DFT results

With r²SCAN+rVV10, we obtain for Rb8PbBr7 in P-43m a formation energy of -1.8 eV per atom.
Calculations on YPu2 in P6/mmm with r2SCAN yield a volume of 29 Å³ per atom.
With r2SCAN, we obtain for orthorhombic palladium monogermanide a shear modulus of 52 GPa and a Young's modulus of 138 GPa.
Calculations on Bi₂Cl₄S in #140 with HSE06 yield a theoretical least direct gap of 1.71 eV and a theoretical band gap with spin-orbit coupling of 1.23 eV.
Calculations on CNTi₂ in #227 with r2SCAN yield a shear modulus of 209 GPa and a Young's modulus of 504 GPa. When CNTi2 (alloy, Fm-3m) is measured, the Young's modulus is 430 GPa (sound velocity).
Calculations on BH₂O₅V in #2 with r²SCAN+U+rVV10 yield a formation energy of -1.9 eV per atom.
Calculations on NaS₄SiSr₄ in #50 with r2SCAN yield a volume of 27 Å³ per atom.
With r2SCAN, we obtain for CuGe₄P₂PdS₂Zr₄ in #115 a density of 6.69 g/cm³, an energy above competing phases of 37 meV/atom, a cohesive energy of 5.24 eV/atom and a states at Fermi level of 0.23 per eV per atom.
Calculations on AgAs₄Ca₂Cd₃ in #6 with r2SCAN yield a formation energy of -0.7 eV per atom.
Calculations on La5LuSi12N22 in P4nc with an estimate of Ce³⁺'s light (r²SCAN+U ΔSCF and a learned potential's force constants, scaled to measurement) yield an estimated energy of Ce³⁺'s 5d-4f emission of 2.41 eV.
With r2SCAN, we obtain for Ba2Cu5Si2 in C2/m a magnetic moment of 0.0 μB per atom.
Calculations on CoNNi₆ in #148 with r2SCAN yield a shear modulus of 74 GPa and a Young's modulus of 198 GPa.
Calculations on Ni2GeSe in Pmma with r²SCAN+rVV10 yield a volume of 14 Å³ per atom.
With r²SCAN+U, we obtain for Sc2VO5 in P21/m a volume of 12 Å³ per atom. Experimentally, Sc2VO5 (I-4) has a volume of 11.08 Å³/atom (296 K, diffraction).
With r²SCAN with independent particles and HSE06's gap, at long wavelengths, we obtain for H₁₆Ru₃Sr₅ in #160 (gap: HSE06, wavelength: 589, thickness: 500) a long-wave refractive index by independent particles of 2.06 and a long-wave birefringence by independent particles of 0.004.
Calculations on the Al₂Ru₃Si (131) surface in #65 with r2SCAN yield a work function of 4.7 eV.
With r²SCAN+D4, we obtain for MoTe₄Ti in #6 a density of 6.77 g/cm³, an energy above competing phases of 107 meV/atom and a states at Fermi level of 0.24 per eV per atom.
Calculations on the (100) surface of FeCoSi2 in P21 with r2SCAN yield a work function of 4.6 eV.
With r²SCAN+rVV10, we obtain for the monoclinic barium bismuthate (110) surface in #12 a surface energy of 0.8 J/m².
With r2SCAN, we obtain for Ti3Te2O12 in P312 a volume of 11 Å³ per atom.
Calculations on AlPt₉ in #189 with r2SCAN yield a formation energy of -0.3 eV per atom.
Calculations on the As₆Hf₄Ru₇ (111) surface in #229 with r2SCAN (remark: on the Hf4Ru6As3 side of (111), next to Hf and Ru) yield an energy of CH4's fragments side by side in r2SCAN of -0.20 eV.
Calculations on BaBi₂O₆ in #62 with HSE06 yield a volume of 15 Å³ per atom.
Calculations on Cu₂O₄Po in #88 with r²SCAN+U+rVV10 yield a formation energy of -1.0 eV per atom.
Calculations on Sc4Hf3O12 in P-1 with r2SCAN yield a theoretical least direct gap of 4.84 eV.
With an optimally tuned hybrid (PBE-based, with a spin-orbit correction), we obtain for Ca₃GeO in #166 a theoretical excess of the least direct gap over the band gap, by the optimally tuned hybrid of 0.00 eV.
With r2SCAN, we obtain for the (001) surface of LuHf2ZrN5 in Cmc21 a surface energy of 1.7 J/m².
With r2SCAN, we obtain for the CuLa₃SiTe₇ (101̄0) surface in #173 a surface energy of 0.5 J/m².
Calculations on the AgCuS₄SiZn (103) surface in #82 with r²SCAN+rVV10 yield a surface energy of 0.7 J/m².
Calculations on Al₂CO (aluminum monoxycarbide) in #33 with r2SCAN yield a theoretical band gap of 3.4 eV.
Calculations on BaCd₁₈Se₃₆Zn₁₇ in #82 with HSEsol yield a theoretical band gap of 1.7 eV.
Calculations on 1T-ZrS2 in P-3m1 with r²SCAN+rVV10 yield a binding energy of a hydrogen-like donor of 32.0 meV, an orbital radius of a hydrogen-like donor of 9.9 Å and a static permittivity that screens a point charge of 23.7.